Sr$_2$OSe (P2$_1$/c) by r2SCAN+rVV10 → atomic volume 24.2 Å^3/atom
C$_{10}$H$_{12}$Cl$_2$N$_2$ (P2$_1$/c) by r2SCAN+rVV10 → atomic volume 9.9 Å^3/atom
KTlSrCl6 (P-31c) by r2SCAN+rVV10 → atomic volume 31.4 Å^3/atom
Pt-Cu-Zn compound PtCu$_3$Zn$_4$ (Pmma) by r²SCAN → atomic volume 13.0 Å^3/atom
Mg-Co-Sn compound Mg$_{14}$CoSn (P$\bar{6}$m2) by r²SCAN → atomic volume 21.4 Å^3/atom
Hf-Ni-Zn compound HfNi$_2$Zn$_3$ (P6/mmm) by r²SCAN → atomic volume 13.8 Å^3/atom
zirconium vanadium boride (ZrV$_3$B$_4$) (Pmm2) by r²SCAN → atomic volume 10.1 Å^3/atom
Hf-Ti-Ru-Rh compound HfTiRuRh (P4mm) by r²SCAN → atomic volume 15.8 Å^3/atom
V2CrPd8 (C2/m) by r²SCAN → atomic volume 14.7 Å^3/atom
BaCaLaSbO$_6$ (P$\bar{1}$) by r²SCAN → atomic volume 15.2 Å^3/atom
inverse perovskite Ca₃TlN by r²SCAN → atomic volume 23.8 Å^3/atom
C$_4$H$_2$Cl$_2$N$_4$O$_2$ (C2/c) by r2SCAN+rVV10 → atomic volume 12.7 Å^3/atom; vs lab value: volume 13.65 Å³/atom (295 K, diffraction)
K$_2$Cu$_3$Ge$_5$O$_{14}$ (P$\bar{1}$) by r2SCAN+U → atomic volume 13.5 Å^3/atom
cesium silver technetium bromide (CsAgTcBr$_6$) (P312) by r2SCAN+rVV10 → atomic volume 37.1 Å^3/atom
NaLiAlTi(PO$_4$)$_3$ (C2) by r²SCAN → atomic volume 11.7 Å^3/atom
Gd-Cu-Pb compound GdCuPb (P6$_3$/mmc) by r²SCAN → atomic volume 23.0 Å^3/atom
CuAsSe (Pbcn) by r²SCAN → atomic volume 21.4 Å^3/atom; vs lab value: volume 21.29 Å³/atom (diffraction)
lanthanum gold zinc germanide (La$_3$Au$_2$Zn$_2$Ge$_4$) (Immm) by r²SCAN → atomic volume 22.1 Å^3/atom
Ti-Ir-Cu compound TiIrCu (Cmcm) by r²SCAN → atomic volume 14.5 Å^3/atom
Mg4ZrPt5 (P4/mmm) by r²SCAN → atomic volume 16.0 Å^3/atom
CdSO₃ (No. 148) by r²SCAN → atomic volume 14.3 Å^3/atom
sodium thallium protactinium telluride (Na$_3$TlPa$_2$Te$_6$) (C2/m) by r2SCAN+rVV10 → atomic volume 33.4 Å^3/atom
calcium yttrium iridium germanide (CaYIrGe$_2$) (C2/m) by r²SCAN → atomic volume 21.1 Å^3/atom
C$_{13}$H$_{11}$ClN$_2$OPt (P$\bar{1}$) by r2SCAN+rVV10 → atomic volume 9.9 Å^3/atom
Sr-Rh-Cu compound SrRh$_2$Cu$_3$ (Cmcm) by r²SCAN → atomic volume 17.4 Å^3/atom
In5Ga5Sn (P-6m2) by r²SCAN → atomic volume 23.3 Å^3/atom
CH$_3$NH$_3$InCl$_3$ (Pm) by r2SCAN+rVV10 → atomic volume 13.5 Å^3/atom
CaLa4Ga5 (P4/mmm) by r²SCAN → atomic volume 26.4 Å^3/atom
barium fluoride (BaF$_3$) (R$\bar{3}$m) by r²SCAN → atomic volume 15.1 Å^3/atom
TlAs$_4$O$_6$Br (P6/mmm) by r2SCAN+rVV10 → atomic volume 17.9 Å^3/atom
Ni-Ir-Zn compound NiIr$_5$Zn$_6$ (Cmmm) by r²SCAN → atomic volume 13.3 Å^3/atom
potassium gallium chloride (KGa$_3$Cl$_8$) (C2/m) by r2SCAN+rVV10 → atomic volume 29.1 Å^3/atom